Simulation summary

Compound	Space group	System	experiment	Functional	Remark	Result
Ta2NbC3	P-62m, no. 189	-	-	PET-OMat-S (machine-learned potential)	-	atomic volume 11.7 Å³/atom
InGaS2	-	two-dimensional (2D) nanosheet	-	r2SCAN+D3(BJ)	doubtful: it includes the strain energy of another functional's geometry	E_f -0.70 eV atom⁻¹
YAl2Si2	P-3m1, no. 164	-	a = 4.195, c = 6.581 Å (powder, X-ray diffraction)	DFT-PBEsol	-	crystallographic density Dx 3.368 g cm⁻³; average nearest-neighbor distance 2.581 angstrom; cell length a 4.177 angstrom; lattice constant c 6.495 angstrom; average distance from Si to its 4 nearest neighbors 2.500 angstrom
AsSbSe2Te	-	two-dimensional (2D) nanosheet, bilayer, 0° twist, Se atop Se	-	DFT (LDA)	doubtful	conduction band minimum below the vacuum level 4.95 eV
Pb3CdS4	R-3m, no. 166	-	-	DFT-PBEsol	-	E_f -0.54 eV atom⁻¹
B1 zirconium mononitride	-	-	volume = 11.99 Å³/atom (diffraction)	DFT (LDA)	-	atomic volume 11.6 Å³/atom
Co3SiGe	P3m1, no. 156	superlattice, 2/2 stacking	-	DFT-PBEsol	-	atomic volume 12.0 Å³/atom
SnSSe	-	sheet, two layers, turned 180°, Se over S	-	PET-MAD-S 1.6+D3(BJ) (machine-learned potential)	-	bilayer E_bind per unit area 0.164 J/m^2
PtNiGe2	Pmn21, no. 31	-	-	PET-OMat-S (machine-learned potential)	-	atomic volume 15.5 Å³/atom
Al2SbAs	P-4m2, no. 115	superlattice, 4/4 stacking	-	PET-OMAD-S+D3(BJ) (machine-learned potential)	-	E_f -0.17 eV atom⁻¹
NbWSe2S2	P-6m2, no. 187	superlattice, 4/4 stacking	-	GFN1-xTB (tight binding)	-	atomic volume 17.5 Å³/atom
VGeO4	Cmmm, no. 65	superlattice, 1/1 stacking	-	DFT-PBEsol	-	atomic volume 9.6 Å³/atom
CsKAl2F8	P-4m2, no. 115	superlattice, 1/1 stacking	-	DFT-PBEsol	-	atomic volume 17.9 Å³/atom
Sc2Ag4MgAl	P4/nmm	2 + 2 superlattice	-	PET-OMAD-S (machine-learned potential)	-	compression modulus 86 GPa
4H-Ag	P63/mmc	-	a = 2.886, c = 10 Å (diffraction); Ag (Fm-3m): density = 10.5 g/cm³ (pure)	DFT-PBE	-	cell length a 2.940 angstrom; lattice constant c 9.545 angstrom; crystallographic density Dx 10.03 g cm⁻³; average nearest-neighbor distance 2.928 angstrom; average distance from Ag to its 12 nearest neighbors 2.934 angstrom
BST50	Fm-3m, no. 225	superlattice, 1/1 stacking	-	rigid-ion Morse (force field)	-	atomic volume 12.5 Å³/atom